| Formula | Symmetry | experiment | Theory | Volume [Å³ per atom] |
|---|---|---|---|---|
| MnCoPd2 | No. 12 | - | PBEsol | 13 |
| scheelite-type lutetium vanadate | - | LuVO4 (I41/amd): volume 12.80 Å³/atom (298 K, diffraction) | r2SCAN | 11 |